Q: What does MACE-MPA-0 (machine-learned potential) give for trigonal Mg2CdZn3O6 (space group #156) (remark: without LO-TO splitting)?
A: The highest phonon wavenumber at q = 0 (without LO–TO splitting) is 530 cm-1.

Q: What does PBEsol give for B3 zinc monoxide (+3% equibiaxial strain in (111), other strain components zero) (remark: without LO-TO splitting)?
A: The highest phonon wavenumber at q = 0 (without LO–TO splitting) is 346 cm-1.
Experiment gives ZnO (P63mc) a highest zone-centre phonon of 552 cm⁻¹ (the silent B1 mode, at 10 K, by inelastic neutron scattering, on a single crystal).

Q: What does LDA give for MgZnSe2 (space group R3m) (+1.5% biaxial strain in the (0001) plane) (remark: without LO-TO splitting)?
A: The highest phonon wavenumber at q = 0 (without LO–TO splitting) is 296 cm-1.

Task: estimate the MACE-MPA-0 (machine-learned potential) result for cubic V2MoRu (space group #225) (remark: without LO-TO splitting).
Answer: highest phonon wavenumber at q = 0 (without LO–TO splitting) 252 cm-1

Q: What does MACE-MPA-0 (machine-learned potential) give for orthorhombic YCoCu (space group #74) (remark: without LO-TO splitting)?
A: The highest phonon wavenumber at q = 0 (without LO–TO splitting) is 230 cm-1.

Q: What does PBE give for rhombohedral ScLuBiAlO6 (space group #146) (fixed ScGaBiAlO6 cell) (remark: without LO-TO splitting)?
A: The highest phonon wavenumber at q = 0 (without LO–TO splitting) is 746 cm-1.

Task: estimate the PET-OMAD-S (machine-learned potential) result for trigonal SnSi2C3 (space group #156) (remark: without LO-TO splitting).
Answer: highest phonon wavenumber at q = 0 (without LO–TO splitting) 898 cm-1

Task: estimate the MACE-MPA-0 (machine-learned potential) result for hcp copper (remark: without LO-TO splitting).
Answer: highest phonon wavenumber at q = 0 (without LO–TO splitting) 236 cm-1

Q: What does PBE+D3(BJ) give for rhombohedral diantimony tritelluride (Sb2Te3) (space group #166) (remark: without LO-TO splitting)?
A: The highest phonon wavenumber at q = 0 (without LO–TO splitting) is 168 cm-1.
Experiment gives Sb2Te3 (R-3m) a highest zone-centre phonon of 165 cm⁻¹ (rhombohedral, Raman spectroscopy).

Q: What does EAM (force field) give for cubic ZrPd5 (space group #216) (remark: without LO-TO splitting)?
A: The highest phonon wavenumber at q = 0 (without LO–TO splitting) is 307 cm-1.

Q: What does PET-OMAD-S (machine-learned potential) give for tetragonal barium triselenide (BaSe3) (space group #113) (biaxially strained by +0.75% in the (001) plane) (remark: without LO-TO splitting)?
A: The highest phonon wavenumber at q = 0 (without LO–TO splitting) is 242 cm-1.

Q: What does PET-OMat-S (machine-learned potential) give for rhombohedral NbBGe2 (space group #160) (remark: without LO-TO splitting)?
A: The highest phonon wavenumber at q = 0 (without LO–TO splitting) is 492 cm-1.

Task: estimate the LDA result for trigonal In2AlAs2Sb (space group #156) (remark: without LO-TO splitting).
Answer: highest phonon wavenumber at q = 0 (without LO–TO splitting) 312 cm-1

Q: What does SevenNet-0+D3(BJ) (machine-learned potential) give for tetragonal Sc2AlN3 (space group #139) (+2% [110] uniaxial strain) (remark: without LO-TO splitting)?
A: The highest phonon wavenumber at q = 0 (without LO–TO splitting) is 723 cm-1.

Task: estimate the PET-MAD-S 1.6 (machine-learned potential) result for rhombohedral ordered ZnSe0.5Te0.5 (space group #160) (biaxially strained by -3% in the (0001) plane) (remark: without LO-TO splitting).
Answer: highest phonon wavenumber at q = 0 (without LO–TO splitting) 217 cm-1

Task: estimate the PET-MAD-S 1.6 (machine-learned potential) result for cubic Li3WCl6 (space group #225) (remark: without LO-TO splitting).
Answer: highest phonon wavenumber at q = 0 (without LO–TO splitting) 359 cm-1